MACE-MPA-0+D3(BJ) (machine-learned potential) predicts that a sheet of Sb4AsTe4Br in Cm (2 layers) has a cleaving energy of 0.43 J m-2.

PET-OMat-S (machine-learned potential) predicts that the (100) surface of LiFeP in P4/nmm (3.6 Å film) has a surface energy per unit area of 1.39 J m-2.

LAK predicts that Hf at the Sc position in Sc₄Ir₇Si₆ in Im3̄m (1 out of 8) has a DOS within ~0.4 eV of EF of 0.387 states/eV per atom.

optB86b-vdW gives the (001) face of SrCuO₂ in Cmcm (t_film = 8.0 Å) a calculated direct band gap of 0.562 eV. Experiment gives SrCuO2 (Cmcm) an optical gap of 1.42 eV (roughly, for light polarised along the Cu–O chains, at 300 K, by optical absorption and photoreflectance, on a single crystal).

PBEsol gives the (100) face of InGa₂Al₂P₅ in Imm2 (t_film = 3.9 Å) a surface energy per unit area of 0.70 J m-2.

PBEsol gives a neutral Sb-site vacancy in iron(III) antimonate (FeSbO₄) in Cmmm (cell size N_atoms = 24) (remark: doubtful) a net spin magnetization integrated over the cell of 0.002 μ_B and a largest single-site spin moment (m_max) of 2.527 μ_B.

SevenNet-l3i5 (machine-learned potential) gives a neutral O-site vacancy (site 8 of 8) in ZrTi₃O₈ in Pm (24-atom supercell, elemental reference states) a formation enthalpy of 5.78 eV.

PBE predicts that InGa₂N₃ in Cmc2₁ has a cell parameter a of 10.02 Å, a b lattice parameter of 5.782 Å, a c-axis lattice parameter of 5.400 Å, a ρ_calc of 6.288 g/cm3, a mean nearest-neighbor separation of 2.006 Å and an avg. distance from In to its 4 NNs of 2.182 Å.

PBEsol predicts that LiNbO3-type MgTiO3 in R3c has an electron effective mass of 1.79 m_0.

rev-vdW-DF2 predicts that a two-dimensional structure of Mo₂S₃Te in Cm (2L) has a reciprocal of the direction-averaged inverse hole effective mass of 1.809 m_0.

rSCAN predicts that lithium gallium sulfide (LiGaS₂) in R3m has a formation energy per atom of -1.08 eV per atom.

optB86b-vdW predicts that Co₂CuAl in C2/c (remark: doubtful: it includes the strain energy of another functional's geometry) has a formation energy per atom of -0.10 eV per atom.

PBEsol+D3 predicts that InGaN₂ in Pmn2₁ has a calculated E_gap of 0.43 eV. Measurements on In0.5Ga0.5N (alloy, wurtzite, P63mc) find a band gap of 1.75 eV (film, 295 K, optical absorption).

PBEsol gives Y2ScInN4 in R3m an atomic volume of 13.0 Å³/atom.

rev-vdW-DF2 predicts that the (112̄0) face of hcp rhodium metal in P6₃/mmc (t_film = 8.2 Å) has a work function φ of 4.48 eV. Measurements on Rh (Fm-3m) find a work function of 4.98 eV (thermionic emission).

LDA gives a two-dimensional structure of Nb₂CS₂ a DOS within ~0.4 eV of EF of 0.266 states/eV per atom.

MACE-MPA-0 (machine-learned potential) gives Co₆NiPtSi₈ in R3 an incompressibility of 229 GPa.

HSE06@PBE gives Li₂Ga₂SO₃ in Pc a calculated E_gap of 4.38 eV.

PBE gives YSc2In2N5 in Cm a cell parameter a of 10.93 Å, a b lattice parameter of 3.309 Å and a c-axis lattice parameter of 8.054 Å.

PBE+U gives F at the O position in O3-sodium chromite in R3̄m (1 out of 14) (remark: not the ground state) a net spin magnetization integrated over the cell of 22 μ_B and a largest single-site spin moment (m_max) of 3.303 μ_B.

vdW-DF gives Bi at the Zn position in Mg₃Zn₂O₅ in R3̄m (1 out of 14) (remark: doubtful: it includes the strain energy of another functional's geometry) a substitution energy of 4.53 eV.

PET-OMat-S (machine-learned potential) gives MgAg in R3̄m a formation energy per atom of -0.13 eV per atom. In the lab, MgAg (Pm-3m) shows a formation enthalpy of -36.9 kJ/mol (at 273 K, by solution calorimetry).

PBEsol predicts that the (001) face of hübnerite (manganese(II) tungstate) (t_film = 7.5 Å) has a mean nearest-neighbor separation of 1.860 Å, a separation of the film's two opposite outermost atomic planes of 6.812 Å and a minimum atomic pair distance r_min of 1.778 Å.

PBEsol predicts that the (010) face of WMo₄ in Fmmm (t_film = 6.7 Å) has a surface energy per unit area of 3.25 J m-2.